First-principles data

- TiTaRuCo [P4mm]: PET-OMat-S (machine-learned potential) lowest optical-branch frequency at the BZ center (negative for an imaginary mode) 125.5 1/cm
- C15 YIr2 [Fd-3m], Hf substituting for Y, 1 in 8: PBEsol ΔE_sub 0.5 eV
- Sc₄InN₅ [I4/m]: PBEsol a-axis length 7.140 Å, unit-cell parameter c 4.502 Å
- LuBiAl2O6 [R3], Sc substituting for Bi, 1 in 4: PBE ΔE_sub -5.5 eV
- WMo, film, in (001) orientation,, ~9 Å slab cut parallel to {110} of the cubic parent structure, with Ta occupying the outermost Mo sites: PBEsol E_vac − E_F 4.9 eV
- TiCu [P6̄m2]: PBEsol DOS within ~0.2 eV of E_F 1.205 states/eV per atom, average band velocity magnitude at E_F 2.719 10⁵ m/s
- Hf₃Ru₃As₂P [P3], substitutional Sb on the As site (next to 3 Hf and 6 Ru), on 1 of 6 sublattice sites: PBEsol ΔE_sub 1.2 eV
- In2AlGaAs3Sb [Pmm2], Sn substituting for In, 1 in 8: BLYP (remark: doubtful: it includes the strain energy of another functional's geometry) ΔE_sub 0.9 eV
- GeSiN₂O [P2₁], (001) facet, 9.6 Å thick: MACE-MPA-0+D3(BJ) (machine-learned potential) surface formation energy 1.6 J/m²
- GaAlNP [P3m1], (112̄0) facet, 7.1 Å thick: RPBE calculated band-gap energy 1.2 eV
- L10 NiFe [P4/mmm]: PBE magnetic moment 1.6 μB/atom; vs experiment: NiFe (alloy, Fm-3m): saturation moment per atom = 1.64 μB (magnetic induction)
- Sr2ZrMnO6 [P4/mmm]: LDA average volume per atom 12 Å^3/atom
- CdHgTe₂ [Cm], neutral vacant Te site (site 5 of 6), 36-atom supercell: PBEsol average nearest-neighbor outward relaxation at the defect site -0.229 Å, maximum host-atom displacement 2.389 Å
- WMoSe₄ [Pmma]: rev-vdW-DF2 ΔH_f -0.6 eV atom⁻¹
- SnSSe [P6₃mc], 2D form, thickness 1 layer: r²SCAN+D3(BJ) energy of cleavage 0.3 J/m²
- MgCd3O4 [Amm2], Ag substituting for Mg, 1 in 4: r²SCAN a-axis length 3.607 Å, cell parameter along the b axis 8.636 Å, unit-cell parameter c 8.212 Å, average of the 4 shortest interatomic distances from the doping site 2.237 Å, lattice volume change on a per-atom basis 0.777 %
- SnGe3S2Se2 [Pm]: optB88-vdW (remark: doubtful: it includes the strain energy of another functional's geometry) ΔH_f -0.4 eV atom⁻¹
- SiSn [Pmma]: SevenNet-l3i5+D3(BJ) (machine-learned potential) average volume per atom 26 Å^3/atom
- H₄CdZnO₄ [P2/m], 2D form, thickness 1 layer: LDA (remark: doubtful: it includes the strain energy of another functional's geometry) ΔH_f -1.2 eV atom⁻¹
- In4GaP3Sb2 [R3m]: PBEsol incompressibility 55 GPa
- In₄AsP₂Sb [I4̄2m]: r²SCAN (remark: doubtful: it includes the strain energy of another functional's geometry) In₄P₃Sb–In₄As₃Sb mixing energy (I4̄2m endmembers as reference) 7.090 meV per atom
- Na₄MnNiCl₈ [P2/m]: PET-OMat-S (machine-learned potential) v_t (polycrystal) 2.180 km s⁻¹, θ_D from elastic constants 257.1 K
- InTiF₄ [P4̄3m], neutral vacant Ti site, 24-atom supercell: PBEsol average nearest-neighbor outward relaxation at the defect site 2.220 Å, maximum host-atom displacement 2.220 Å
- Nb₃Te₄ [P6₃/m], neutral vacant Te site (6-fold site), 28-atom supercell: r²SCAN average nearest-neighbor outward relaxation at the defect site 0.026 Å, maximum host-atom displacement 0.082 Å